compound; space group; case; expt.; method; remark; result
Eu2SeF2; I4/mmm; -; -; DFT (r2SCAN); the magnetic order is undecided; "maximum on-site magnetic moment 6.74 Bohr magnetons; μ_0M_s 1.63 T; E(lowest non-FM order) − E(FM) 0.0 meV per magnetic atom"
Cr₂MoSi₆; C222, orthorhombic; -; -; DFT (r2SCAN); -; "ρ 5.56 g/cm³; formation energy with respect to competing phases 48 meV/atom; cohesive energy per atom 4.80 eV atom⁻¹"
TiMn₂O₅; Cmcm, orthorhombic; -; -; r2SCAN+U; -; mean atomic volume 11.5 Å³ per atom
BaSrTc2O6; Fm-3m; -; -; DFT (r2SCAN); -; mean atomic volume 12.8 Å³ per atom
MgZnBe2Se4; Pm; -; -; r2SCANh; -; mean atomic volume 20.6 Å³ per atom
Nb₇Ta₃Si₄B₂; Cm, monoclinic; -; -; DFT-PBE; -; heat of formation -0.67 eV atom⁻¹
CaAlGeH; P3m1; gap: HSE06, wavelength: 589, thickness: 500; -; an independent-particle absorption spectrum (r2SCAN+rVV10, shifted to HSE06's gap); -; "theoretical blueshift of the optical absorption onset from the electronic band gap 0.78 eV; polarization anisotropy of the absorption onset 0.01 eV; absorption coefficient at 589 nm 7.17 per μm; maximum theoretical power conversion efficiency (PCE) of a solar absorber layer 500 nm thick 12.7 %; n at 589 nm 4.32; birefringence Δn at 589 nm 0.388"
NbNiBe4; Cmmm; -; -; DFT (r2SCAN); -; "ρ 5.23 g/cm³; formation energy with respect to competing phases 62 meV/atom; cohesive energy per atom 4.65 eV atom⁻¹; DOS(EF) 0.38 per eV per atom"
SrCaC₂O₆; P1̄, triclinic; -; -; DFT (r2SCAN); -; theoretical lowest direct bandgap 5.64 eV
rhenium tetrafluoride; I4/mmm, tetragonal; -; -; DFT (r2SCAN); -; mean atomic volume 12.3 Å³ per atom
Mn₂LaCaGe₂; P4mm, tetragonal; -; -; DFT-PBE; -; mean atomic volume 21.7 Å³ per atom
InTlP₂Se₆; P1̄, triclinic; -; -; DFT (r2SCAN); -; heat of formation -0.38 eV atom⁻¹
Be₂RbPS; Amm2, orthorhombic; -; -; DFT (r2SCAN); -; heat of formation -0.83 eV atom⁻¹
CrNaF₆; R3̄, rhombohedral; -; -; DFT (r2SCAN); -; "ρ 2.87 g/cm³; formation energy with respect to competing phases -29 meV/atom; cohesive energy per atom 3.86 eV atom⁻¹"
RbTl4Br5; R-3m; -; -; r2SCAN+rVV10; -; heat of formation -1.16 eV atom⁻¹
YNiSb; F-43m; -; volume 20.96 Å³/atom (diffraction); DFT-PBE; -; mean atomic volume 21.5 Å³ per atom